* ScInN2 [R-3m], -2% biaxial strain in the (0001) plane: DFT-PBE a-axis length 3.220 Å, cell length c 15.93 Å, mass per unit volume 6.539 g/cc, mean nearest-neighbour distance 2.265 Å, minimum first-shell distance around In 2.325 Å, maximum first-shell In–neighbour separation r_max 2.325 Å
* Zr2HfTiO8 [P1]: DFT (LDA) a-axis length 5.000 Å, unit cell dimension b 5.088 Å, cell length c 5.181 Å, mass per unit volume 6.856 g/cc, mean nearest-neighbour distance 2.005 Å, maximum first-shell Zr–neighbour separation r_max 2.229 Å
* Chevrel-phase BaMo₆S₈, -0.8% isotropic strain within the (0001) plane: DFT-PBEsol a-axis length 9.083 Å, cell length c 11.77 Å, mass per unit volume 5.746 g/cc, mean nearest-neighbour distance 2.431 Å, minimum first-shell distance around S 2.366 Å, maximum first-shell S–neighbour separation r_max 2.546 Å [experiment: unstrained BaMo6S8 (Chevrel phase, rhombohedral, R-3): a = 9.297, c = 11.773 Å (295 K, neutron powder diffraction)]
* Mo4Re [C2/m]: DFT-PBEsol a-axis length 12.85 Å, unit cell dimension b 4.409 Å, cell length c 2.707 Å, mass per unit volume 12.46 g/cc, mean nearest-neighbour distance 2.684 Å, lattice angle β of the conventional cell 98.05 degrees
* N₆NbTa₅ [Cm]: DFT (r2SCAN) a-axis length 10.43 Å, unit cell dimension b 5.823 Å, cell length c 5.215 Å, mass per unit volume 13.10 g/cc, mean nearest-neighbour distance 2.083 Å, lattice angle β of the conventional cell 120.0 degrees
* ScGa2AlO6 [R3]: DFT-PBE a-axis length 5.072 Å, cell length c 13.71 Å, mass per unit volume 5.012 g/cc, mean nearest-neighbour distance 1.939 Å, minimum first-shell distance around Ga 1.958 Å, maximum first-shell Ga–neighbour separation r_max 2.142 Å
* 9R Li [R-3m]: DFT-PBEsol a-axis length 3.037 Å, cell length c 22.61 Å, mass per unit volume 0.574 g/cc, mean nearest-neighbour distance 3.037 Å, minimum first-shell distance around Li 3.037 Å, maximum first-shell Li–neighbour separation r_max 3.065 Å [experiment: a = 3.101, c = 22.765 Å (20 K, diffraction); Li (bc cubic, Im-3m): density 0.534 g/cm³ (293 K)]
* CsH₂O₄P [P2₁]: DFT-PBEsol a-axis length 4.874 Å, unit cell dimension b 6.265 Å, cell length c 7.824 Å, mass per unit volume 3.307 g/cc, mean nearest-neighbour distance 1.460 Å, lattice angle β of the conventional cell 104.9 degrees [experiment: a = 7.899, b = 6.294, c = 4.898 Å (100 K, on the paper's own axes); CsH2O4P (P21/m): density 3.304 g/cm³ (298 K)]